Computed values

AlB5N6 [P-62m, no. 189], -1.5% uniaxial strain along [1-100] by HSE06@PBE → theoretical min. direct gap 5.278 eV
Si2N2O (disilicon dinitride oxide) [Cmc21, no. 36], +3% biaxial strain in the (010) plane, other dimensions held by PBE+D3(BJ) → theoretical min. direct gap 5.576 eV
In2GaPAs2 [P3m1] by HSEsol → theoretical min. direct gap 0.618 eV
trigonal Se [P3221], +3% uniaxial strain along [11-20], other dimensions held by rSCAN → theoretical min. direct gap 0.757 eV [measured: unstrained Se (P3221): smallest direct gap = 1.95 eV (at an unstated temperature)]
Li3Na3Cl4I2 [P2/m, no. 10] by HSE06@PBE → theoretical min. direct gap 3.969 eV
Zn2SeTe [P2, no. 3] by DFT-PBEsol → theoretical min. direct gap 0.426 eV [measured: ZnSe0.5Te0.5 (alloy, F-43m): band gap = 2.12 eV]
W3S4Se2, sheet, +3% uniaxial strain along a shortest lattice vector by HSE06@PBE → theoretical min. direct gap 2.255 eV
ZnHgS2 [P3m1, no. 156], -1.5% uniaxial strain along [11-20] by DFT-PBEsol → theoretical min. direct gap 0.344 eV
zinc blende aluminum arsenide [F-43m, no. 216], -1.6% biaxial strain in the (110) plane by GW (G₀W₀@PBEsol) → theoretical min. direct gap 2.994 eV [measured: unstrained AlAs (zincblende, F-43m): smallest direct gap = 3.03 eV (300 K, excitonic gap, photoluminescence)]
wurtzite zinc telluride by DFT-PBE → theoretical min. direct gap 1.089 eV [measured: ZnTe (P63mc): band gap = 2.3 eV (nanostructure, micro-photoluminescence of single nanowires at room temperature)]
Zn2Cd3S3Se2 [Cm, no. 8] by DFT-PBEsol → theoretical min. direct gap 0.945 eV
ZnMgO2 [Pm, no. 6] by HSEsol → theoretical min. direct gap 3.381 eV [measured: ZnMgO2 (alloy, P63mc): band gap = 4.5 eV (film)]
ZnCd5S6 [R3, no. 146] by DFT-PBEsol → theoretical min. direct gap 1.187 eV
InGaAl2O6 [R3], +1.6% uniaxial strain along [0001] by HSE06@PBE → theoretical min. direct gap 4.614 eV
MgKCsSe2 [P-4m2, no. 115] by GW (G₀W₀@LDA) → theoretical min. direct gap 2.888 eV
CdMgSSe [R3m, no. 160], +2.4% uniaxial strain along [0001], other dimensions held by HSE06@PBE → theoretical min. direct gap 2.499 eV
PtSe2 (platinum diselenide), atomically thin sheet by GLLB-SC → theoretical min. direct gap 2.216 eV
BaLaInO4 (barium lanthanum indate) [I4mm, no. 107] by PBE0@PBE → theoretical min. direct gap 5.772 eV
antifluorite lithium telluride by GW (G₀W₀@PBE) → theoretical min. direct gap 4.710 eV
Ga2TeSe [P-6m2, no. 187] by DFT (LDA) (remark: doubtful: the gap is so narrow that the bands may be crossed or inverted) → theoretical min. direct gap 0.016 eV [measured: GaTe0.5Se0.5 (alloy, monoclinic, C2/m): band gap = 1.8 eV (nanostructure, photoluminescence)]
Cs3BiSbBr9 [P3m1], +2.4% uniaxial strain along [1-100], other dimensions held by DFT-PBE → theoretical min. direct gap 2.354 eV
scheelite-type sodium perrhenate, on the lattice of AgReO4 by PBEsol0 → theoretical min. direct gap 5.981 eV
GaAlIn2S6 [P1, no. 1] by PBE0@PBE → theoretical min. direct gap 3.262 eV
layered lithium niobite, +1% biaxial strain in the (0001) plane by HSE06@PBE → theoretical min. direct gap 2.309 eV
GaAl5N6 [P31m] by HSE06@PBE → theoretical min. direct gap 4.947 eV
SnZrSSe3 [P3m1, no. 156], -1% biaxial strain in the (0001) plane by PBE+D3(BJ) → theoretical min. direct gap 0.811 eV
2H-tin disulfide [P-3m1, no. 164], -1.6% biaxial strain in the (0001) plane by GW (G₀W₀@PBE) → theoretical min. direct gap 2.782 eV [measured: unstrained SnS2 (CdI2 type, P-3m1): smallest direct gap = 2.88 eV (single crystal, forbidden direct transitions, optical absorption)]
MoW3S8, atomically thin sheet, +2% uniaxial strain in its plane, at right angles to a shortest lattice vector by GFN1-xTB (tight binding) → theoretical min. direct gap 1.822 eV
defect chalcopyrite cadmium gallium selenide [I-4, no. 82] by DFT (LDA) → theoretical min. direct gap 1.274 eV [measured: smallest direct gap = 2.41 eV (direct, optical absorption)]
Ge2SeTe [Cm], -0.75% uniaxial strain along [010] by HSE06@PBE → theoretical min. direct gap 0.977 eV
Mg2AsCl [P3m1, no. 156], +2.4% biaxial strain in the (0001) plane, other dimensions held by GW (G₀W₀@LDA) → theoretical min. direct gap 2.014 eV
InAlPAs [Pmm2] by PBE+D3(BJ) → theoretical min. direct gap 1.116 eV